DFT results

At the r2SCAN+rVV10 level, tetragonal TlBi₃O₄Cl₂ (P4/mmm) shows an E_f of -1.36 eV/atom.

At the DFT (r2SCAN) level, orthorhombic Rb₃ScP₂ (Ibam) shows a magnetic moment of 0.00 μB/atom.

According to DFT (r2SCAN), tetragonal HfMoSn₄ (P4/nbm) has a magnetic moment of 0.00 μB/atom.

At the the learned potential PET-MAD (on structures that it relaxed and DFT didn't) level, NaLuF4 (P1) (ion: Na, by: vacancy) shows a Na vacancy migration barrier from a machine-learned potential of 0.08 eV.

According to a study of an altermagnet's splitting in HSE06 (with r2SCAN+U's k-mesh correction), Co2SiO4 (I-42d) has an average altermagnetic splitting ⟨ΔE⟩ from HSE06 of 0.027 eV.

At the DFT (PBE) level, orthorhombic PuPtAu (Imma) shows a maximum local magnetic moment of 5.28 μ_B, a μ0M of 1.11 T, a magnitude of the spin polarization at the Fermi level of 92 % and an energy of the lowest non-ferromagnetic order relative to the ferromagnetic state of 11 meV per magnetic atom.

Measurements on Cr2F5 (C2/c) find a volume of 12.85 Å³/atom (diffraction). At the r2SCAN+U level, monoclinic Cr₂F₅ (C2/c) shows an atomic volume of 12.8 Å³/atom.

According to r2SCAN+rVV10, tetragonal Cs₂CoMnF₆ (I4/mmm) has a FM stabilisation energy with both spin configurations on a common structure of -62.4 meV per magnetic atom, a change in the magnetic energy difference (antiparallel minus parallel) per 1% volume increase of 2.21 meV per magnetic atom, a (V_↑↑ − V_↑↓)/V_↑↓ of 0.61 % and a ratio of magnetic moment magnitudes, parallel to antiparallel spin order of 1.01.

According to DFT (r2SCAN), rhombohedral MgS (R3m) has a magnetic moment of 0.00 μB/atom.

At the DFT (r2SCAN) level, trigonal LaCrTeO₆ (P-31c) shows a magnetic moment of 0.00 μB/atom.

At the r2SCAN+rVV10 level, orthorhombic CaPdBi (Pnma) shows a mass density of 8.28 g/cm³, a decomposition energy (negative if stable) of -57 meV atom⁻¹, an atomization energy per atom of 3.89 eV/atom and a DOS at the Fermi level of 0.47 per eV per atom.

According to r2SCAN+rVV10, Hg4CdO5 (C2) has a modulus of rigidity of 20 GPa and a Young's modulus (Y) of 53 GPa.

According to DFT (PBE), rhombohedral B₂P (R32) has a mass density of 2.67 g/cm³, a decomposition energy (negative if stable) of 345 meV atom⁻¹, an atomization energy per atom of 5.35 eV/atom and a DOS at the Fermi level of 0.00 per eV per atom.

According to r2SCAN+U, inverse trirutile Cr₂TeO₆ has a maximum spin polarization of the current over all directions of 0.0 %, a maximal altermagnetic spin-splitting energy of 0.00 eV, an average altermagnetic spin splitting of 0.000 eV and an energy of the lowest non-altermagnetic order relative to the lowest altermagnetic order of -7.8 meV per magnetic atom.

At the r2SCAN+rVV10 level, tetragonal Ta₂WReS₂ (P4mm) shows a theoretical bandgap energy of 0.00 eV.

According to r2SCAN+rVV10, trigonal TlPd₂Se₃ (P-3m1) has a magnetic moment of 0.00 μB/atom.

At the DFT (r2SCAN) level, Gd2Th5O13 (P1) shows an E_f of -4.04 eV/atom.

According to r2SCAN+U+rVV10, orthorhombic CrVTeBr₃ (Pmc2₁) has a magnetic moment of 1.00 μB/atom.

In experiments on Ca (Fm-3m), the volume is 43.93 Å³/atom (298 K, diffraction). According to DFT (r2SCAN), hcp Ca has an atomic volume of 43.4 Å³/atom.

At the DD-r2SCANH with spin-orbit coupling level, rhombohedral Ac₂SeF₄ (R-3m) shows a theoretical bandgap energy of 5.70 eV.

According to hybrid DFT (HSE06), orthorhombic KAuTe (Pmma) has a theoretical minimum vertical gap between the valence and conduction bands of 2.13 eV.

According to r2SCAN+rVV10, orthorhombic CsKBiAs (P2₁2₁2₁) has a mass density of 4.79 g/cm³, a decomposition energy (negative if stable) of 34 meV atom⁻¹ and an atomization energy per atom of 2.36 eV/atom.

At the DFT (r2SCAN) level, hexagonal Mn₃BiSb₂ (P6₃/mmc) shows a mass density of 7.58 g/cm³, a decomposition energy (negative if stable) of 4 meV atom⁻¹, an atomization energy per atom of 3.01 eV/atom and a DOS at the Fermi level of 0.41 per eV per atom.

According to DFT (r2SCAN), hexagonal Ta₆BP₂ (P-62m) has an atomic volume of 14.9 Å³/atom.